Simulation summary

HSEsol+SOC predicts that a (010)-oriented ordered In0.6Al0.4As0.8Sb0.2 surface [Imm2] (t_film = 8.5 Å) has an electron affinity of 3.88 eV.
mBEEF gives a (110)-oriented TaYN2O surface [Pmc21] (t_film = 9.0 Å) an electron affinity of 2.66 eV.
LDA gives a (11-20)-oriented ordered GeS0.4Se0.4Te0.2 surface [R3m] (t_film = 7.8 Å) an electron affinity of 4.21 eV.
HISS+SOC predicts that a (010)-oriented double perovskite WMgCa2O6 surface (t_film = 8.3 Å) has an electron affinity of 2.92 eV.
LDA gives a (110)-oriented SnCa3Se4 surface [P4/mmm] (t_film = 14.7 Å) an electron affinity of 3.46 eV.
rVV10 predicts that an atomically thin sheet of γ-InSe (3-layer-thick film) has an electron affinity of 5.13 eV. In experiments on InSe (layered, R3m), the electron affinity is 4.45 eV (few layers).
SOGGA gives a (11-20)-oriented MgRbSbBr6 surface [P312] (t_film = 10.6 Å) an electron affinity of 3.73 eV.
HISS gives the (010) surface of Ag2MnCr2S6 [C2/m] (15.4 Å film) an electron affinity of 4.92 eV.
PBEsol predicts that a (100)-oriented InCdCsP2 surface [C2/m] (t_film = 6.8 Å) has an electron affinity of 2.65 eV.
r2SCAN gives a (11-20)-oriented ordered Al0.5Ga0.5N surface [P3m1] (t_film = 7.9 Å) an electron affinity of 3.32 eV.
HSE06 gives a (11-20)-oriented ordered ZnS0.25Se0.75 surface [P3m1] (t_film = 3.9 Å) an electron affinity of 2.89 eV.
SCAN+rVV10 gives an atomically thin sheet of CoSI [C2/m] (2-layer-thick film) an electron affinity of 4.49 eV.